DFT results

At the PBE+rVV10L level, CdI2-type magnesium bromide shows a shear modulus (Hill average) of 9.28 GPa, a Young's modulus (Hill average) of 23.50 GPa, an elastic constant C11 of 56.45 GPa, an elastic constant C12 of 15.70 GPa and an elastic constant C13 of 5.02 GPa.
At the PET-OMat-S (machine-learned potential) level, trigonal NbTiAl$_{10}$ (space group P312, no. 149) shows a shear modulus (Hill average) of 61.79 GPa, a Young's modulus (Hill average) of 153.0 GPa, an elastic constant C11 of 159.7 GPa, an elastic constant C12 of 61.47 GPa, an elastic constant C13 of 61.61 GPa and an elastic constant C33 of 191.1 GPa.
At the PET-OMat-S (machine-learned potential) level, trigonal PbMgSeTe (space group P3m1, no. 156) shows a shear modulus (Hill average) of 2.49 GPa, a Young's modulus (Hill average) of 7.27 GPa, an elastic constant C11 of 38.52 GPa, an elastic constant C12 of 27.57 GPa, an elastic constant C13 of 29.36 GPa and an elastic constant C33 of 36.37 GPa.
According to EAM (force field), L12 Pd$_{3}$Fe has a shear modulus (Hill average) of 58.63 GPa, a Young's modulus (Hill average) of 160.0 GPa, an elastic constant C11 of 242.2 GPa, an elastic constant C12 of 174.0 GPa, an elastic constant C44 of 84.30 GPa and a Poisson's ratio (Hill average) of 0.364. In experiments on it, the C11 is 206 GPa (L12 ordered (Cu3Au type), 80 K) and the C44 is 90 GPa (L12 ordered (Cu3Au type), 80 K).
According to PET-MAD-S 1.6 (machine-learned potential), trigonal InAl$_{5}$As$_{2}$Sb$_{4}$ (space group P3m1, no. 156) has a shear modulus (Hill average) of 28.18 GPa, a Young's modulus (Hill average) of 71.96 GPa, an elastic constant C11 of 95.18 GPa, an elastic constant C12 of 35.25 GPa, an elastic constant C13 of 28.82 GPa and an elastic constant C33 of 107.0 GPa.
According to PBE+D3(BJ), monoclinic arsenic trisulfide (space group C2/m, no. 12) has a shear modulus (Hill average) of 24.95 GPa, a Young's modulus (Hill average) of 59.44 GPa and a Poisson's ratio (Hill average) of 0.191. In the lab, As2S3 (amorphous) shows a shear modulus of 6.1 GPa and a Poisson's ratio of 0.31. In the lab, As2S3 (amorphous, glass) shows a Young's modulus of 15.8 GPa.
At the PBE+D3(BJ) level, TiMoS4 (space group P-6m2) shows a shear modulus (Hill average) of 31.51 GPa, a Young's modulus (Hill average) of 79.63 GPa, an elastic constant C11 of 187.6 GPa, an elastic constant C12 of 59.73 GPa, an elastic constant C13 of 10.91 GPa and an elastic constant C33 of 61.14 GPa.
At the PET-OMAD-S (machine-learned potential) level, trigonal YScGaN$_{3}$ (space group P3m1, no. 156) shows a shear modulus (Hill average) of 72.03 GPa, a Young's modulus (Hill average) of 191.5 GPa, an elastic constant C11 of 333.0 GPa, an elastic constant C12 of 139.0 GPa, an elastic constant C13 of 92.90 GPa and an elastic constant C33 of 364.9 GPa.